Calculated properties

* trigonal YPtBr (P-3m1): HSE06 hybrid DFT calculated Eg^dir 1.38 eV
* triclinic Sr₆Nb₂O₁₁ (P1): HSE06 hybrid DFT calculated Eg^dir 5.19 eV, density ρ 5.05 g/cc, ΔE vs. competing phases 0 meV per atom
* tetragonal BiOCl (P4/nmm): HSE06+D3 calculated Eg^dir 4.19 eV, density ρ 8.02 g/cc, ΔE vs. competing phases -119 meV per atom [expt.: smallest direct gap = 3.5 eV (298 K, optical absorption), density = 7.72 g/cm³ (bismoclite)]
* alpha-Bi₄(P₂Se₆)₃: HSE06 hybrid DFT calculated Eg^dir 1.94 eV
* cubic Ca₄Nb₆O₁₉ (I23): HSE06 hybrid DFT calculated Eg^dir 3.53 eV
* ZnIn2SiN4 (I-42m): HSE06 hybrid DFT calculated Eg^dir 2.29 eV
* BaCuCl3 (P21/c): HSE06 hybrid DFT calculated Eg^dir 4.48 eV
* orthorhombic InGaN₂ (Pmc2₁): HSE06 hybrid DFT calculated Eg^dir 1.59 eV [expt.: In0.5Ga0.5N (alloy, wurtzite, P63mc): band gap = 1.75 eV (film, 295 K, optical absorption)]
* InAlO3 (P63/mmc): HSE06 hybrid DFT calculated Eg^dir 4.44 eV
* orthorhombic Rb₂SnO₃ (Cmcm): HSE06 hybrid DFT calculated Eg^dir 4.01 eV
* HgIn4P4S (R3m): HSE06 hybrid DFT calculated Eg^dir 1.13 eV, calculated electronic band gap Eg with SOC included 1.08 eV, density ρ 5.26 g/cc, ΔE vs. competing phases 6 meV per atom
* tetragonal Ba₂ZnN₂ (I4/mmm): HSE06 hybrid DFT calculated Eg^dir 1.39 eV, calculated electronic band gap Eg with SOC included 1.27 eV, density ρ 5.43 g/cc, ΔE vs. competing phases -14 meV per atom
* galena (PbS): r²SCAN+rVV10 calculated Eg^dir 0.58 eV [expt.: smallest direct gap = 0.41 eV (rocksalt, 300 K, direct)]
* orthorhombic RbGe₃As₃ (Pnma): HSE06 hybrid DFT calculated Eg^dir 1.34 eV
* 3R-LaCuO₂: HSE06 hybrid DFT calculated Eg^dir 3.94 eV, calculated electronic band gap Eg with SOC included 3.86 eV
* hexagonal Sm₃CuSiS₇ (P6₃): HSE06 hybrid DFT (remark: 4f levels left out) calculated Eg^dir 2.76 eV
* orthorhombic CdAsP (Pna2₁): HSE06 hybrid DFT calculated Eg^dir 1.90 eV
* triclinic ScMoO₄ (P-1): HSE06 hybrid DFT calculated Eg^dir 1.92 eV, calculated electronic band gap Eg with SOC included 1.91 eV
* CuMgInTe3 (I-42d): HSE06 hybrid DFT calculated Eg^dir 1.50 eV
* orthorhombic CsTaB₂O₆ (Pmn2₁): HSE06 hybrid DFT calculated Eg^dir 5.27 eV, calculated electronic band gap Eg with SOC included 4.93 eV
* monoclinic NiVO₄ (C2/m): HSE06 hybrid DFT calculated Eg^dir 2.08 eV, density ρ 4.33 g/cc, ΔE vs. competing phases 165 meV per atom
* trigonal MgZn₂As₂ (P-3m1): HSE06 hybrid DFT calculated Eg^dir 1.60 eV, calculated electronic band gap Eg with SOC included 0.59 eV
* orthorhombic InAl₄As₅ (Imm2): HSE06 hybrid DFT calculated Eg^dir 1.89 eV, calculated electronic band gap Eg with SOC included 1.85 eV
* rhombohedral ZnGaPS (R3m): HSE06 hybrid DFT calculated Eg^dir 2.79 eV